CdZn2Se3 [P3m1] by GW (G₀W₀@LDA) -> calculated E_gap 1.54 eV
SnO [Pmn21], +1% uniaxial strain along [001] by PBE0@PBE -> calculated E_gap 2.65 eV; vs observed: unstrained SnO (P4/nmm): band gap = 0.7 eV
GaAl2N3 [P63mc] by revPBE+D3(BJ) -> calculated E_gap 3.05 eV; vs observed: GaAl2N3 (alloy, P63mc): band gap = 4.87 eV (film, optical transmittance and reflectance)
ZrTiO4 [Cm], +1% biaxial strain in the (001) plane by revTPSS -> calculated E_gap 2.58 eV; vs observed: unstrained ZrTiO4 (alloy, Pbcn): band gap = 3.65 eV (diffuse reflectance at room temperature)